Compound	Space group	Case	Functional	Remark	Result	experimental value
Pb6C5Ge	R3	-	PET-MAD-S 1.6 (machine-learned potential)	without LO-TO splitting	highest-frequency Γ mode without LO–TO splitting 479 1/cm	-
Na2AuScF6	Fm-3m	-	PBE+rVV10L	-	effective mass of electrons 0.60 m_e	-
ordered RuGe0.25Si0.75	R3	-	DFT-PBEsol	-	average volume per atom 13.2 Å3/atom	-
HgSbSe2S	-	two-dimensional (2D) nanosheet	DFT-PBEsol	-	electron affinity χ 5.03 eV	-
Ge2SnMgO4	P4mm	-	DFT (LDA)	-	calculated band gap 0.91 eV	-
NbW	Pm-3m	-	DFT-PBE	doubtful: it includes the strain energy of another functional's geometry	ΔE_f -0.04 eV per atom	-
Li2BiNbO6	Amm2	-	revPBE	-	hole effective mass (harmonic mean over directions) 3.322 m_e	-
Ba3GeSe4	P4/mmm	-	DFT-PBEsol	-	elastic Debye temperature θ_D 220.1 K	-
ZrVN2	P4/mmm	-	DFT-PBE	doubtful	magnetic moment per atom 0.32 Bohr magnetons per atom	-
NiI2	R-3m	at 3 GPa	DFT (LDA)	-	density of states N(E) averaged over approximately E_F ± 0.2 eV 1.093 states/eV per atom; average electron speed at the Fermi level 2.866 10⁵ m/s; spin polarization near E_F 3.17 %; largest on-site spin moment 0.799 μ_B	NiI2 (R-3m) at ambient pressure: ordered moment 1.6 μB (for Ni, 4.2 K, neutron diffraction)
fcc Pt	-	-	DFT-r2SCAN	-	elastic stiffness constant C44 62.87 GPa; Poisson's ratio (Hill) 0.407; longitudinal wave velocity of the polycrystalline aggregate 3.995 km s⁻¹; polycrystalline shear wave velocity 1.585 km s⁻¹; elastic Debye temperature θ_D 214.8 K	C44 76.5 GPa (fcc), Poisson's ratio 0.39 (298 K, annealed), longitudinal speed of sound 3.96 km/s (polycrystal, 293 K), transverse speed of sound 1.747 km/s (cubic, 0 K), Debye temperature 225 K (fcc, 298 K)
YGa2N3	P-3m1	-	DFT-PBE	-	average volume per atom 11.4 Å3/atom	-
Ta2O5	I4/mmm	at 7.5 GPa	PET-OMat-S (machine-learned potential)	-	average volume per atom 18.3 Å3/atom	Ta2O5 (Pmmm) at ambient pressure: volume 12.73 Å³/atom (diffraction)
NbZrO4	P-4m2	under biaxial strain of +0.5% in the (100) plane	DFT-PBE	-	length of lattice vector c 5.200 Å; calculated density 6.126 g/cm^3; average nearest-neighbor distance ⟨d_NN⟩ 2.056 Å; minimum distance from Nb to its nearest neighbors 2.038 Å; maximum first-shell Nb–neighbour separation r_max 2.048 Å; strain along the (100) plane normal -0.359 %	-
Sr4AlNbO8	C2/m	-	PET-MAD-S 1.6 (machine-learned potential)	-	average volume per atom 13.7 Å3/atom	-
Pb4SnTe5	R-3m	-	DFT-PBEsol	doubtful	hole effective mass (harmonic mean over directions) 0.089 m_e	-